Computed values

| compound | symmetry | system | method | result | experiment |
|---|---|---|---|---|---|
| AuCuSn2 | R3 | - | DFT (PBE) | lattice constant a 7.492 Å; lattice constant c 16.03 Å | - |
| rock-salt TiC | Fm-3m | (001) surface, 12.9 Å film | DFT (PBE) | density of states within about 0.2 eV of the Fermi level 0.146 states/eV per atom | - |
| Mg2STe | P3m1 | V_S^{0}, 36-site supercell, all Δμ = 0 relative to the elemental phases | DFT (PBEsol) | formation energy 4.1 eV | - |
| Zn5S4Te | I-4m2 | (100) surface, 5.9 Å film | DFT (r2SCAN) | surface energy 0.5 J/m2 | - |
| AlCuTi2 | P4/mmm | V_Cu^{0}, 32-site supercell, all Δμ = 0 relative to the elemental phases | DFT (PBEsol) | formation energy 1.8 eV | - |
| CdZnSe2 | P3m1 | - | HSE06@PBE | calculated band gap 1.8 eV | CdZnSe2 (alloy, F-43m): band gap = 2.1 eV (experimental value quoted from Adachi's 2009 compilation) |
| CaCdPb(10-10) | P-62m | slab thickness = 20.0 Å | DFT (PBEsol) | work function 3.3 eV | - |
| Cd4S2SeTe | Cm | (010) surface, 8.6 Å film | DFT (PBEsol) | electron affinity 4.2 eV | - |